r2SCAN gives AgInSn in I4mm, #107 a lattice constant a of 3.247 Å, a lattice constant c of 13.05 Å, a density of 8.242 g/cm³ and a mean distance to the nearest neighbour of 3.036 Å.
r2SCAN gives CaNi4O8 in R-3m, #166 a lattice constant a of 5.657 Å, a lattice constant c of 16.69 Å, a density of 4.338 g/cm³, a mean distance to the nearest neighbour of 1.919 Å, a shortest distance from Ca to its first shell of neighbours of 2.363 Å and a longest distance from Ca to its first shell of neighbours of 2.363 Å.
r2SCAN gives SrCuSF in P4/nmm, #129 a lattice constant a of 3.935 Å, a lattice constant c of 8.662 Å, a density of 5.008 g/cm³ and a mean distance to the nearest neighbour of 2.431 Å. Experiment gives it a = 3.956, c = 8.659 Å (diffraction).
HSE06 predicts that Y6WO12 in R-3, #148 (uniaxial strain ε = -1.2% along [0001]) has a lattice constant a of 9.775 Å, a lattice constant c of 9.198 Å, a density of 5.951 g/cm³, a mean distance to the nearest neighbour of 2.087 Å, a shortest distance from W to its first shell of neighbours of 1.925 Å and a longest distance from W to its first shell of neighbours of 1.925 Å. Experiment gives unstrained Y6WO12 (Fm-3m) a density of 6000 kg/m³. Experiment gives unstrained Y6WO12 (R-3) a = 9.751, c = 9.332 Å (diffraction).
r2SCAN predicts that MgZn2O3 in P31m, #157 has a lattice constant a of 5.626 Å, a lattice constant c of 5.169 Å, a density of 4.759 g/cm³ and a mean distance to the nearest neighbour of 1.969 Å.
r2SCAN gives orthorhombic CaZrO3 a lattice constant a of 5.771 Å, a lattice constant b of 8.013 Å, a lattice constant c of 5.579 Å, a density of 4.617 g/cm³ and a mean distance to the nearest neighbour of 2.144 Å. In experiments on CaZrO3 (Pnma), a = 4.02 Å (perovskite, pseudocubic cell, on the paper's own axes) and the density is 4.621 g/cm³ (perovskite type, X-ray cell volume).
r2SCAN predicts that Zn3S2Te in P3m1, #156 has a lattice constant a of 3.986 Å, a lattice constant c of 9.769 Å, a density of 4.792 g/cm³, a mean distance to the nearest neighbour of 2.377 Å, a shortest distance from Zn to its first shell of neighbours of 2.314 Å and a longest distance from Zn to its first shell of neighbours of 2.636 Å.
r2SCAN gives Mg2GeSe4 in Fd-3m, #227 (under an applied pressure of 3 GPa) a lattice constant a of 10.73 Å, a density of 4.702 g/cm³, a mean distance to the nearest neighbour of 2.456 Å, a shortest distance from Ge to its first shell of neighbours of 2.377 Å, a longest distance from Ge to its first shell of neighbours of 2.377 Å and a change in volume of -4.341 %.
r2SCAN gives PtGa in Pm-3m, #221 a lattice constant a of 3.097 Å, a density of 14.81 g/cm³, a mean distance to the nearest neighbour of 2.682 Å and a mean distance from Ga to its 8 nearest neighbours of 2.682 Å.
r2SCAN predicts that GeSi2 in Imma, #74 (uniaxial strain ε = +0.5% along [010]) has a lattice constant a of 3.896 Å, a lattice constant b of 11.75 Å, a lattice constant c of 5.500 Å, a density of 3.398 g/cm³, a mean distance to the nearest neighbour of 2.374 Å and a shortest distance from Ge to its first shell of neighbours of 2.406 Å.
r²SCAN+rVV10 gives Nb3Se2Te4 in P3m1 (at 2 GPa) a lattice constant a of 3.566 Å, a lattice constant c of 20.37 Å, a density of 7.011 g/cm³, a mean distance to the nearest neighbour of 2.720 Å, a shortest distance from Te to its first shell of neighbours of 2.771 Å and a longest distance from Te to its first shell of neighbours of 2.778 Å.
r2SCAN predicts that ZrTiNbN3 in I4mm, #107 has a lattice constant a of 3.132 Å, a lattice constant c of 13.30 Å, a density of 6.978 g/cm³, a mean distance to the nearest neighbour of 2.139 Å and a mean distance from Zr to its 6 nearest neighbours of 2.218 Å.